{"formula": "Tl2MgGeS4", "sg": "I-42m, tetragonal", "xc": "HSE06", "calculated band-gap energy [eV]": 1.5}
{"formula": "barium oxide", "sg": "F-43m, cubic", "xc": "GW (G0W0 from PBEsol)", "calculated band-gap energy [eV]": 3.5, "measured": "BaO (rocksalt, Fm-3m): band gap = 4.0 eV"}
{"formula": "wurtzite BeO", "sg": "P63mc", "case": "+3.6% shear strain between [11-20] and [0001]", "xc": "DD-RSH-CAM", "calculated band-gap energy [eV]": 11.6, "measured": "unstrained BeO (wurtzite, P63mc): band gap = 10.6 eV"}
{"formula": "GaAlB2N4", "sg": "Amm2, orthorhombic", "case": "under biaxial strain of -1.5% in the (001) plane", "xc": "PBEsol", "frequency of the lowest Γ-point optical mode (negative values denote imaginary frequencies) [1/cm]": 192.6}
{"formula": "AgCuGa2O4", "sg": "P-6m2, hexagonal", "xc": "PBEsol", "remark": "doubtful", "static k value": 11}
{"formula": "LaPtTe", "sg": "P-6m2, hexagonal", "xc": "SG4", "ab-plane ρ × λ [10⁻¹⁶ Ω m²]": 26.90, "bulk resistivity × MFP, c direction [10⁻¹⁶ Ω m²]": 9.320}
{"formula": "ScVN2", "sg": "R-3m, rhombohedral", "xc": "PBEsol", "Θ_D (elastic) [K]": 926.5}
{"formula": "In3AlN3P", "sg": "P3m1, trigonal", "xc": "SevenNet-0 (machine-learned potential)", "heat of formation [eV per atom]": -0.1}
{"formula": "MgCd2Te3", "sg": "Pm, monoclinic", "xc": "PBEsol+D3(BJ)", "formation energy referenced to the R3m phases of MgTe and CdTe [meV atom⁻¹]": 2.579}
{"formula": "NaHgBiS4", "sg": "I-4, tetragonal", "xc": "PET-MAD-S 1.6+D3(BJ) (machine-learned potential)", "remark": "without LO-TO splitting", "maximum zone-center phonon frequency (no LO-TO splitting) [1/cm]": 329}
{"formula": "iron platinum", "sg": "P4/nmm, tetragonal", "xc": "LDA+SOC", "density of states within about 0.2 eV of the Fermi energy [states/eV per atom]": 0.999, "largest local spin magnetic moment μ_spin [μB]": 2.617, "max. abs. orbital moment on a single atom [μB]": 0.069, "measured": "FePt (P4/mmm): ordered moment = 2.8 μB (for Fe)"}
{"formula": "Ru2Rh", "sg": "C2/c", "case": "on the lattice of Ru2Ni", "xc": "PBEsol", "density of states within about 0.2 eV of the Fermi energy [states/eV per atom]": 0.765, "direction-averaged resistivity scaling figure of merit (ρ_0λ) [10⁻¹⁶ Ω m²]": 6.413}